DFT results

Experimentally, BiInS3 (Pnma) has a band gap of 1.3 eV (film, 500 nm, optical absorption). Within DFT (r2SCAN), BiInS3 (space group Pnma, no. 62) is found to have a theoretical bandgap energy of 1.83 eV.
A film with its surfaces parallel to the (10-10) planes of MgSc2B6 (about 14 Å thick ({11-20} on the underlying hexagonal axes), with Y for the outermost Sc) was studied in hybrid DFT (HSE06), where its theoretical bandgap energy equals 0.00 eV.
Within hybrid DFT (HSE06), InSb2O4Br (space group P4/mmm, no. 123) is found to have a theoretical bandgap energy of 1.76 eV.
Within hybrid DFT (HSE06), the (100) surface of CoPt2 (space group I4/mmm) (5.4 Å film) is found to have a theoretical bandgap energy of 0.00 eV.
Within HSE03, the (001) surface plane of ScAu4 (space group I4/m, no. 87) (4.0 Å film) is found to have a theoretical bandgap energy of 0.00 eV.
Within optB88-vdW, Rb2WClI4Br (space group I4mm) is found to have a theoretical bandgap energy of 0.00 eV.
TiCuNiAl (space group F-43m, no. 216) was studied in DFT (LDA), where its theoretical bandgap energy equals 0.00 eV.
A (10-10) film of CoPt (about 9 Å thick) was studied in DFT (r2SCAN), where its theoretical bandgap energy equals 0.00 eV.
The (10-10) surface plane of BaV2CoO8 (space group P-3, no. 147) (13.4 Å film) was studied in hybrid DFT (HSE06), where its theoretical bandgap energy equals 2.47 eV.
Within HSEsol, KLiZnTe2 (space group I-4m2, no. 119) is found to have a theoretical bandgap energy of 2.28 eV.
Within hybrid DFT (HSE06), Rb3AuBr2 (space group Immm) is found to have a theoretical bandgap energy of 3.77 eV.
The (001) surface plane of Zr2RhAu6 (space group C2/m, no. 12) (18.7 Å film) was studied in DFT (r2SCAN), where its theoretical bandgap energy equals 0.00 eV.
Experimentally, bulk As2Se3 (amorphous) has an optical gap of 1.76 eV (298 K, Tauc gap). An atomically thin sheet of As2Se3 (space group P-3m1, no. 164) (1 layer) was studied in DFT (LDA), where its theoretical bandgap energy equals 0.65 eV.
BaMgO2 (space group P3121) was studied in WC, where its theoretical bandgap energy equals 3.17 eV.
Within HISS+SOC, Sn2GeSe4 (space group C2/m, no. 12) is found to have a theoretical bandgap energy of 0.00 eV.
Within hybrid DFT (HSE06), the (100) surface plane of LaRu2Ge2 (space group I4/mmm, no. 139) (8.5 Å film) is found to have a theoretical bandgap energy of 0.00 eV.